Computed values

Formula  Space group  Case  Functional  Remark  Result  experiment
niobium titanium oxide (NbTi3O8)  C2/m, no. 12  -  GFN1-xTB (tight binding)  -  D(E) averaged from about 0.4 eV below to about 0.4 eV above EF 0.397 states/eV per atom  -
cadmium oxide (CdO)  P3221, no. 154  in the HgO lattice  r2SCAN+rVV10  doubtful  D(E) averaged from about 0.4 eV below to about 0.4 eV above EF 0.028 states/eV per atom  -
Hg3Cd3STe5  Pmmm, no. 47  -  r²SCAN  -  D(E) averaged from about 0.4 eV below to about 0.4 eV above EF 0.321 states/eV per atom  -
Al4Zr3C6  R-3m  -  r²SCAN  -  D(E) averaged from about 0.4 eV below to about 0.4 eV above EF 0.138 states/eV per atom  -
barium iron nitride (Ba3FeN3)  P63/m, no. 176  under biaxial strain of -1.5% in the (0001) plane  GGA-PBEsol  -  D(E) averaged from about 0.4 eV below to about 0.4 eV above EF 0.339 states/eV per atom; maximum site-projected spin moment 1.434 μ_B; strain energy 2.693 meV per atom; mean in-plane stress σ∥ (positive = tensile) -1.373 GPa  -
WMo3S8  Pm  -  DFT-LDA  -  D(E) averaged from about 0.4 eV below to about 0.4 eV above EF 0.315 states/eV per atom  -
magnesium cobalt germanide (MgCo6Ge6)  P6/mmm, no. 191  -  RPBE  -  D(E) averaged from about 0.4 eV below to about 0.4 eV above EF 0.550 states/eV per atom  -
Chevrel phase Mo6InS8  -  biaxially strained by -2.25% in the (0001) plane, cell otherwise fixed  GFN1-xTB (tight binding)  -  D(E) averaged from about 0.4 eV below to about 0.4 eV above EF 0.673 states/eV per atom; strain energy 10.61 meV per atom; mean in-plane stress σ∥ (positive = tensile) -4.781 GPa  -
Ti2NbCN2  Amm2, no. 38  under biaxial strain of -0.5% in the (100) plane  r²SCAN  -  D(E) averaged from about 0.4 eV below to about 0.4 eV above EF 0.364 states/eV per atom; strain energy 1.322 meV per atom; mean in-plane stress σ∥ (positive = tensile) -3.768 GPa  -
titanium carbide (Ti8C5)  R-3m, no. 166  under biaxial strain of -1.5% in the (0001) plane  GGA-PBEsol  -  D(E) averaged from about 0.4 eV below to about 0.4 eV above EF 0.491 states/eV per atom; strain energy 7.650 meV per atom; mean in-plane stress σ∥ (positive = tensile) -6.802 GPa  -
intermetallic Pb11Bi  Pmm2, no. 25  -0.8% uniaxial strain parallel to [001]  GGA-PBEsol  doubtful  D(E) averaged from about 0.4 eV below to about 0.4 eV above EF 0.464 states/eV per atom  -
niobium molybdenum nitride (Nb5MoN6)  Amm2, no. 38  +2% uniaxial strain parallel to [010]  DFT-LDA  -  D(E) averaged from about 0.4 eV below to about 0.4 eV above EF 0.247 states/eV per atom  -
tungsten titanium rhenium sulfide (WTi2ReS8)  Pmm2, no. 25  -  rev-vdW-DF2  -  D(E) averaged from about 0.4 eV below to about 0.4 eV above EF 0.431 states/eV per atom  -
Mo3Si5C8  P3m1, no. 156  biaxially strained by +1.5% in the (0001) plane, cell otherwise fixed  r²SCAN  -  D(E) averaged from about 0.4 eV below to about 0.4 eV above EF 0.391 states/eV per atom; strain energy 7.985 meV per atom; mean in-plane stress σ∥ (positive = tensile) 7.577 GPa  -
β-Ag2Te  P21/c  -1.5% biaxial strain in the (001) plane  r²SCAN  -  D(E) averaged from about 0.4 eV below to about 0.4 eV above EF 0.127 states/eV per atom; strain energy 2.607 meV per atom; mean in-plane stress σ∥ (positive = tensile) -1.225 GPa  -
palladium platinum telluride (PdPt2Te3)  Cmc21, no. 36  -  revPBE  -  D(E) averaged from about 0.4 eV below to about 0.4 eV above EF 0.549 states/eV per atom  -
vanadium sulfide (V2S5)  Pbam, no. 55  at a pressure of 10 GPa  GGA-PBEsol  -  D(E) averaged from about 0.4 eV below to about 0.4 eV above EF 0.621 states/eV per atom; DOS spin polarization near EF 15.81 %; maximum site-projected spin moment 0.560 μ_B  -
HfVO4  Pmn21  -  GGA-PBE  -  D(E) averaged from about 0.4 eV below to about 0.4 eV above EF 0.312 states/eV per atom; DOS spin polarization near EF 96.93 %; maximum site-projected spin moment 1.126 μ_B  -
Pt2SSe3  P21/m, no. 11  -1.5% uniaxial strain parallel to [001]  PBE+D3(BJ)  -  D(E) averaged from about 0.4 eV below to about 0.4 eV above EF 0.220 states/eV per atom; strain energy 1.834 meV per atom; tension-positive uniaxial stress -2.003 GPa  -
HfZrNb2O8  P-4m2  +3% biaxial strain in the (001) plane  GGA-PBEsol  doubtful  D(E) averaged from about 0.4 eV below to about 0.4 eV above EF 0.498 states/eV per atom  -
intermetallic Sc3HfCu8  R3m, no. 160  in the Sc3HfIr8 lattice  r2SCAN+SOC  -  D(E) averaged from about 0.4 eV below to about 0.4 eV above EF 0.820 states/eV per atom  -
CuAu-type NiPt  -  (100)-layered antiferromagnetic order  GGA-PBE  -  D(E) averaged from about 0.4 eV below to about 0.4 eV above EF 1.746 states/eV per atom; maximum site-projected spin moment 0.001 μ_B  Ni0.5Pt0.5 (alloy, Fm-3m): ordered moment 0.28 μB (for Ni, magnetic diffuse neutron scattering)
GeSi3C3Sn  P3m1, no. 156  under biaxial strain of +2% in the (0001) plane  RPBE  -  D(E) averaged from about 0.4 eV below to about 0.4 eV above EF 0.117 states/eV per atom  -
intermetallic Mg10TlCd  C2, no. 5  -  PBE+D3(BJ)  -  D(E) averaged from about 0.4 eV below to about 0.4 eV above EF 0.334 states/eV per atom  -
tungsten carbide (W6C5)  C2/m, no. 12  -  GGA-PBEsol  -  D(E) averaged from about 0.4 eV below to about 0.4 eV above EF 0.341 states/eV per atom  -
titanium nickel arsenide (TiNi4As2)  P42/mnm, no. 136  uniaxially strained by +3% along [110], zero transverse strain  GGA-PBEsol  -  D(E) averaged from about 0.4 eV below to about 0.4 eV above EF 0.840 states/eV per atom; strain energy 8.473 meV per atom; tension-positive uniaxial stress 7.127 GPa  -
Mo2SeTe3  P21/m, no. 11  -  vdW-DF-cx  -  D(E) averaged from about 0.4 eV below to about 0.4 eV above EF 0.357 states/eV per atom  -
Pb3HfNb2O9  Cmmm  -  GGA-PBEsol  -  D(E) averaged from about 0.4 eV below to about 0.4 eV above EF 0.309 states/eV per atom  -
Nb2Mo2Ge3Si5  Amm2, no. 38  -  SCAN  -  D(E) averaged from about 0.4 eV below to about 0.4 eV above EF 0.291 states/eV per atom  -
zirconium tungsten molybdenum nitride (Zr3WMo2N6)  P3m1, no. 156  at a pressure of 15 GPa  r²SCAN  -  D(E) averaged from about 0.4 eV below to about 0.4 eV above EF 0.401 states/eV per atom  -
titanium molybdenum tin sulfide (TiMo2SnS8)  C2/m, no. 12  biaxially strained by +1.6% in the (001) plane, cell otherwise fixed  GGA-PBE  -  D(E) averaged from about 0.4 eV below to about 0.4 eV above EF 0.509 states/eV per atom; strain energy 2.971 meV per atom; mean in-plane stress σ∥ (positive = tensile) 1.607 GPa  -
Ti3NO3  R-3m, no. 166  -  PBEsol+U  -  D(E) averaged from about 0.4 eV below to about 0.4 eV above EF 0.497 states/eV per atom  -